DFT results

a (100)-oriented monoclinic Ni2Co3Fe2 surface (space group C2/m) (film 7.7 angstroms in thickness) was studied in DFT (r2SCAN), where its net magnetic moment μ equals 1.86 μ_B/atom.
a (0001)-oriented hexagonal MnSr3N3 surface (space group P63/m) (film 7.8 angstroms in thickness) was studied in HISS, where its net magnetic moment μ equals 0.19 μ_B/atom.
orthorhombic SnFe (space group Cmmm) was studied in optB86b-vdW, where its net magnetic moment μ equals 0.82 μ_B/atom.
Within r2SCANh, Cu4CoSnSiS7 (space group P1) (remark: not the ground state) is found to have a net magnetic moment μ of 0.21 μ_B/atom.
CoNi3Au2Cu2N2 (space group Fmmm) was studied in hybrid DFT (HSE06) (remark: doubtful), where its net magnetic moment μ equals 0.12 μ_B/atom.
BaFeO6I (space group P312) was studied in HSE12s (remark: not the ground state), where its net magnetic moment μ equals 0.56 μ_B/atom.
Within HISS, a (11-20)-oriented hexagonal Cu2NiCo3 surface (space group P-6m2) (film 7.4 angstroms in thickness) is found to have a net magnetic moment μ of 1.13 μ_B/atom.
When TaGdO4 (C2/c) is measured, the saturation moment per atom is 1.147 μB (powder, saturating magnetisation at 2 K and 9 T). Within hybrid DFT (HSE06), M-TaGdO4 is found to have a net magnetic moment μ of 1.17 μ_B/atom.